Simulation summary

Crystal	Symmetry	Case	Method	Result	experiment
Na3Sm2(BO3)3	Cm	-	r2SCAN	high-frequency relative permittivity 3.01; frequency of the lowest Γ-point optical mode 45 cm⁻¹; highest phonon frequency at Γ with the non-analytical term correction 1396 cm⁻¹; average frequency ω_avg of the polar lattice vibrations 70 cm⁻¹	-
HgAs2O6	P-31m	-	r2SCAN+rVV10	mass per unit volume 7.25 g/cm^3; E_compound − E_competing phases -71 meV/atom; cohesive energy 3.87 eV/atom	-
ScInSe2	R-3m	temperature: 600, bands: hse06, carriers: electrons, doping: 19	AMSET without the carriers' screening of phonons (r2SCAN's bands fitted to HSE06's, with spin-orbit coupling)	thermoelectric power from AMSET for 10¹⁹ electrons/cm³ at 600 K -433 μV/K	-
lead sulfide (PbS)	I41/amd	-	r2SCAN+rVV10	cell volume per atom 25.9 Å³/atom	PbS (Fm-3m): volume 26.06 Å³/atom (250 K, diffraction)